DFT-PBEsol run on beta-WB, +0.8% [010] uniaxial strain finished: volume = 10.3 Å³ per atom [lab value: unstrained WB (I41/amd): volume 10.27 Å³/atom (diffraction)]
vdW-DF-C09 run on Pb3ZnTe4 [P-43m] finished: volume = 42.3 Å³ per atom
DFT (LDA) run on Rb2AgCrI6 [P-3m1], FM finished: volume = 34.0 Å³ per atom
SevenNet-l3i5 (machine-learned potential) run on KTlInF7 [Imma], ordering with Imm2 symmetry, 0% of pairs unlike finished: volume = 16.5 Å³ per atom
DFT-r2SCAN run on IrNi3Ge2Si2 [Pm], +1.2% [001] uniaxial strain finished: volume = 13.3 Å³ per atom
DFT-r2SCAN run on VFePdNi [P2/m] (remark: doubtful) finished: volume = 12.9 Å³ per atom
PET-OMat-S (machine-learned potential) run on Pd5Ag4 [I4/mmm] finished: volume = 16.3 Å³ per atom
DFT-PBEsol run on Ru2Al3 [I4/mmm], -1% biaxial strain in the (001) plane finished: volume = 13.3 Å³ per atom